Computed values

CaSbF5 [No. 9] / r2SCAN / heat of formation -3.18 eV per atom
brannerite-type zinc metavanadate, start: r²SCAN / G₀W₀@r²SCAN / minimum direct G0W0 band gap (r2SCAN starting point) 4.07 eV / energy difference between the lowest direct and fundamental quasiparticle gaps (G₀W₀, r²SCAN starting point) 0.02 eV; vs expt.: smallest direct gap = 2.6 eV (powder, diffuse reflectance)
Ba16Cu15InO24 [Cm], no spin / r²SCANh / heat of formation -1.85 eV per atom
Sc2CuSe [No. 129] / r²SCAN+rVV10 / volumetric mass density 5.00 g/cm3 / energy relative to competing phases 150 meV/atom / cohesive energy of the solid 4.73 eV per atom / density of states at the Fermi level 0.69 per eV per atom
Ti7W(CO3)16 [No. 2] / r2SCAN / largest site-resolved magnetic moment 0.69 μB / net magnetization 0.00 T / energetic preference for ferromagnetism over the lowest-lying alternative ordering -7 meV per magnetic atom
Co3Ru [Fm-3m] / r2SCAN / bulk modulus 221 GPa
MnGa2F6(011) slab [No. 62] / r2SCAN / surface energy γ 0.37 J m-2
LuBi(BO3)2(10-14) slab [No. 148] / r2SCAN / ionization potential (IP) 6.22 eV
Nb5Cu4Si4 [I4/m] / r2SCAN / heat of formation -0.54 eV per atom
Ga7VMo8O32 [Fmm2] / r²SCAN+U / average volume per atom 10.6 Å3/atom
Hf2RuOs [No. 225] / r²SCAN+rVV10 / average volume per atom 16.8 Å3/atom
AlSiCN [Pmn21] / r2SCAN / magnetization M 0.00 μB per atom